First-principles data

DFT-r2SCAN predicts that CsB3S5 [P1] (+3% uniaxial strain along [100]) has an effective mass of electrons of 1.16 mₑ. DFT-HSE06 predicts that LiSb3O4Br2 [Amm2] (-2% biaxial strain in the (100) plane) has a calculated band-gap energy of 2.49 eV. GAM gives Nb2BiInO8 [I-4] an atomic volume of 13.2 A^3/atom. MACE-MPA-0 (machine-learned potential) gives CaB2Se4 [Cccm] a polycrystalline shear modulus in the Voigt-Reuss-Hill approximation of 21.79 GPa, a Young's modulus E in the Hill approximation of 55.10 GPa, a ν_VRH of 0.264, a longitudinal wave velocity of the polycrystalline aggregate of 4.092 km/s, a polycrystalline transverse sound velocity of 2.316 km/s and a Debye temperature from elastic constants of 273.4 K. DFT-PBEsol predicts that ScO2 [C2/m] (+2.4% biaxial strain in the (001) plane) has a directionally averaged hole effective mass (harmonic mean) of 1.560 mₑ and an average in-plane normal stress (+ tensile, − compressive) of 6.429 GPa. sX-LDA gives TaPb2ScO6 [P4/mbm] (-3% uniaxial strain along [100], other dimensions held) a calculated band-gap energy of 2.31 eV. DFT-PBEsol gives FeRbF6 [R-3m] (spins 120° spiral) a net spin moment of 0.00 Bohr magnetons per atom. DFT-r2SCAN gives tetragonal InTe [I4/mcm] (-1.6% biaxial strain in the (100) plane) an E_strained − E_unstrained of 2.688 meV atom⁻¹ and an average in-plane normal stress (+ tensile, − compressive) of -0.840 GPa. HSEsol predicts that GeTiO3 [P4mm] (at 12 GPa) has an effective mass of electrons of 0.35 mₑ. DFT-r2SCAN predicts that CuTcF6 [R-3] (-0.75% biaxial strain in the (0001) plane) has an E_strained − E_unstrained of 0.437 meV atom⁻¹ and an average in-plane normal stress (+ tensile, − compressive) of -0.422 GPa. DFT-HSE06 predicts that Cd3Mg2S3Se2 [Imm2] (+0.5% uniaxial strain along [001]) has a unit cell dimension a of 4.172 Å, a lattice parameter b of 4.179 Å, a lattice parameter c of 29.46 Å, a ρ_calc of 4.138 g/cm^3, a mean nearest-neighbour distance of 2.530 Å and a minimum first-shell distance around Cd of 2.555 Å. DFT-PBEsol predicts that ZrSiC2 [P3m1] (-1% biaxial strain in the (0001) plane) has an atomic volume of 13.0 A^3/atom. TM gives Cd3Be3SSe5 [Cm] a calculated band-gap energy of 1.73 eV. DFT-r2SCAN gives Ti2SiGeO8 [I-4m2] an atomic volume of 10.1 A^3/atom. PBEsol+DMFT gives orthorhombic TiLaO3 (+6.75% shear strain between [010] and [001]) a long-time d-shell moment in the paramagnet (maximum over sites) of 0.436 μ_B, a largest instantaneous d-shell magnetic moment of 1.348 μ_B and a mass enhancement m*/m of 1.837. DFT-r2SCAN predicts that Al4Ni2PtCo [I4mm] has a compression modulus of 186 GPa. DFT-PBEsol predicts that Lu2S3 [Fddd] has an atomic volume of 23.3 A^3/atom. DFT-HSE06 gives Fe2MnSiGe [Pmm2] a density of states within about 0.4 eV of the Fermi energy of 0.350 states/eV per atom, a degree of spin polarisation around EF of -27.34 % and a maximum site-projected spin moment of 3.881 μ_B. DFT-PBEsol predicts that MnLaNP [P4/nmm] (spins alternating (001) planes) has a unit cell dimension a of 3.767 Å, a lattice parameter c of 8.175 Å, a ρ_calc of 6.837 g/cm^3 and a mean nearest-neighbour distance of 2.049 Å. DFT-r2SCAN predicts that In8NAs7 [R3] (+3% shear strain between [1-100] and [0001]) has a mean nearest-neighbour distance of 2.494 Å, a minimum first-shell distance around As of 2.597 Å and a maximum distance from As to its first-shell neighbors of 2.809 Å. optB86b-vdW predicts that CoKF3 [P4/mmm] has a density of states within about 0.4 eV of the Fermi energy of 0.706 states/eV per atom and a maximum site-projected spin moment of 2.640 μ_B. As measured, it has an ordered moment of 3.33 μB (powder, for Co, neutron diffraction). DFT-HSE06 gives KCN [R3m] (remark: doubtful) an effective mass of electrons of 0.83 mₑ. DFT-r2SCAN gives WHfSiGe [P2_1/m] a formation enthalpy of -0.22 eV atom⁻¹. DFT-r2SCAN gives Ta4Ca3NaN8 [R-3m] (+1.5% uniaxial strain along [11-20]) a lattice parameter c of 16.70 Å, a ρ_calc of 8.402 g/cm^3, a mean nearest-neighbour distance of 2.223 Å, a minimum first-shell distance around Na of 2.449 Å, a maximum distance from Na to its first-shell neighbors of 2.463 Å and an average lateral strain of -0.293 %.